HSE06 with spin-orbit coupling where it matters, over all directions gives ZnAlON (space group R3m) a conduction-band effective mass of 0.29 m₀.
r2SCAN gives Mg2ZnP2 (space group No. 156) an electronic contribution to the dielectric constant of 9.29, a min. optical phonon freq. (Γ point) of 123 cm^-1, a highest phonon frequency at Γ with the non-analytical term correction of 409 cm^-1 and an average frequency of the IR-active modes of 173 cm^-1.
r2SCAN predicts that Ba2Fe4OS5 (space group No. 4) has a ΔEf of -1.3 eV/atom.
G0W0 with spin-orbit coupling predicts that Zn3Se2Cl2 (space group No. 115) has a calculated bandgap energy of 3.8 eV.
r2SCAN predicts that LuHfN2 (space group R-3m) has a phonon-limited resistivity at 300 K along the most conductive direction (r2SCAN) of 11.20 μΩ cm, a ratio of the largest to the smallest principal resistivity calculated with r2SCAN of 1.08, a r2SCAN electron-phonon resistivity at 77 K in the Ziman approximation of 1.11 μΩ cm, a phonon-limited (1/ρ)(dρ/dT) at T = 300 K from r2SCAN of 0.454 % per K, a Drude momentum relaxation time at T = 300 K calculated with r²SCAN of 9.3 fs and a ħω_p (r²SCAN) of 6.71 eV.
r2SCAN gives LiCoBeSi (space group No. 216) a ρ of 4.31 g/cm³, an energy above the lowest-energy combination of other phases of 154 meV per atom, a cohesive energy of 3.90 eV/atom and a N(EF) of 0.49 per eV per atom.
r2SCAN predicts that Fe3Rh2Ir3 (space group No. 123) (remark: the magnetic order is undecided) has a largest atom-resolved magnetic moment of 3.06 μB, a saturation magnetic polarisation Js of 0.00 T, an absolute DOS spin polarization at EF of 0.00 % and an E(lowest non-FM order) − E(FM) of -3 meV per magnetic atom.
Ziman's formula (on r2SCAN's electron-phonon coupling, with PBEsol's spin-orbit correction) gives HfTiAl5Si (space group No. 25) (spin-orbit: if heavy) a temperature coefficient of the phonon-limited resistivity at 300 K (r2SCAN, with any spin-orbit correction) of 0.409 % per K.
r2SCAN gives GdMnNi2Sb2 (space group No. 122) a largest atom-resolved magnetic moment of 7.05 μB, a saturation magnetic polarisation Js of 0.29 T, an absolute DOS spin polarization at EF of 67 % and an E(lowest non-FM order) − E(FM) of -15 meV per magnetic atom.
r2SCAN gives ScHf4Tc3O (space group No. 123) a V/N of 17 Å³/atom.
r2SCAN gives chalcopyrite BeSiAs2 (space group No. 122) a V/N of 19 Å³/atom.
phonons at Γ and the response to a field (r2SCAN) predicts that Cu4TiSe4 (space group No. 160) (temperature: 300, bands: hse06, carriers: electrons, doping: 19) has a static dielectric constant used in AMSET of 11.9 and an effective PO phonon energy ħω_PO of 17 meV.
r2SCAN+rVV10 gives Lu3Se4 (space group C2/m) a total magnetic moment per atom of 0.0 μB per atom.
isotropic Eliashberg theory in r2SCAN predicts that Sc6O5 (space group No. 12) (spin-orbit: if heavy) has a r2SCAN superconducting transition temperature from isotropic Eliashberg theory including any spin-orbit correction of 9.1 K.
HSE06 predicts that sulvanite-type Cu3TaS4 (space group P-43m) has a calculated bandgap energy of 2.9 eV. Measurements on it find a band gap of 2.83 eV (powder, optical spectroscopy).
r2SCAN+rVV10 gives Ca3Ge2Cl12 (space group No. 12) a bulk modulus B0 of 12 GPa.
r2SCAN predicts that NbMo6N4 (space group No. 12) has a ΔEf of -0.5 eV/atom.
r2SCAN, with a core hole gives Sc3P2S (space group No. 194) (element: S) an average S 2p3/2 binding energy (core-hole method) of 162.46 eV and a site-to-site spread in S 2p3/2 binding energy (max − min) of 0.00 eV.
r2SCAN gives the (111) face of ScMnNi2 (space group No. 123) a vacuum work function of 3.9 eV.
r2SCAN gives K4BeP2 (space group No. 166) a ΔEf of -0.5 eV/atom.
r2SCAN+rVV10 predicts that the (111) face of SbI4 (space group No. 215) (remark: perhaps lowered by a distortion) has a surface energy σ of 0.1 J/m2.
r2SCANh gives Cs3Hf3Ge3SbO16 (space group No. 160) a total magnetic moment per atom of 0.0 μB per atom.
r2SCAN predicts that Hf2N2Te (space group No. 194) (spin-paired calculation) has a V/N of 16 Å³/atom.
r2SCAN gives Ca2BiMnTe4 (space group Imma) (remark: the magnetic order is undecided) a largest atom-resolved magnetic moment of 4.60 μB, a saturation magnetic polarisation Js of 0.00 T, an absolute DOS spin polarization at EF of 0.00 % and an E(lowest non-FM order) − E(FM) of -3 meV per magnetic atom.